Simulation summary

With LAK, we obtain for hexagonal BaHgO2 (space group P63/mmc) an average volume per atom of 24.5 A^3/atom. In the lab, BaHgO2 (P6322) shows a volume of 20.59 Å³/atom (diffraction).

With HSE06, we obtain for tetragonal CdSn4S5 (space group I4) a calculated VBM–CBM gap of 0.51 eV.

With LDA, we obtain for NiPt3Au4 (space group R-3m) (remark: doubtful) a magnetization M of 0.07 μB per atom.

With SevenNet-l3i5 (machine-learned potential), we obtain for orthorhombic TaNbRu (space group Fmmm) (remark: without LO-TO splitting) a top zone-centre optical mode of 218 1/cm.

With r2SCAN, we obtain for rhombohedral AgPbSeI (space group R3m) an average volume per atom of 29.4 A^3/atom.

With HSE06, we obtain for monoclinic LiAgO2 (space group C2/c) an average Li-site bond length (6 nearest neighbors) of 2.288 Å.

With PBEsol, we obtain for tetragonal MoCo4Al3 (space group P4/mmm) a magnetization M of 0.38 μB per atom.

Calculations on trigonal ScYN2 (space group P-3m1) with r2SCAN yield a calculated E_g^dir of 1.034 eV.

Calculations on orthorhombic Ba3SrPt4Ni4 (space group Pmm2) with PBEsol yield a bulk modulus B of 105 GPa.

Calculations on tetragonal aluminium monoxycarbide (Al2CO) (space group I-42d) with PBEsol (remark: without LO-TO splitting) yield a top zone-centre optical mode of 805 1/cm.

Calculations on rhombohedral LuZrPSe (space group R3m) (at the lattice parameters of ScZrPSe) with PBEsol yield a density of states within about 0.2 eV of the Fermi energy of 0.277 states/eV per atom, a mean Fermi speed of 3.616 10⁵ m/s, an intraband plasma frequency ω_p (isotropic average) of 2.384 eV, a Drude ħω_p (ab-plane component) of 2.632 eV, a bare c-axis plasma frequency ω_p,c of 1.787 eV and a direction-averaged resistivity scaling figure of merit (ρ_0λ) of 41.59 10⁻¹⁶ Ω m².

Calculations on CrGe (space group P213) (+1.5% biaxial strain in the (001) plane, other dimensions held) with PBEsol+DMFT yield a maximum dynamically screened moment of a d shell in the paramagnetic state of 1.502 μB, a largest instantaneous d-shell magnetic moment of 2.513 μB and a quasiparticle mass renormalisation of 2.981.

With PBEsol on HSE06 bands+SOC, we obtain for tetragonal Na2PH (space group I4mm) an electron mobility (directional average, 300 K) of 98.03 cm² V⁻¹ s⁻¹, a μ_e,ab (300 K) of 113.2 cm² V⁻¹ s⁻¹ and an electron mobility μ_e in the c direction at room temperature of 67.79 cm² V⁻¹ s⁻¹.

Calculations on Ti3ZrC2As2 (space group P3m1) with PBEsol+SOC (remark: doubtful: it includes the strain energy of another functional's geometry) yield a heat of formation of -0.96 eV/atom.

Calculations on orthorhombic KTiF5 (space group Immm) with LDA (remark: without LO-TO splitting) yield a top zone-centre optical mode of 681 1/cm.

Calculations on tetragonal ordered Sc0.2Ga0.8N (space group I4/m) with PET-OMAD-S+D3(BJ) (machine-learned potential) yield a heat of formation of -0.66 eV/atom.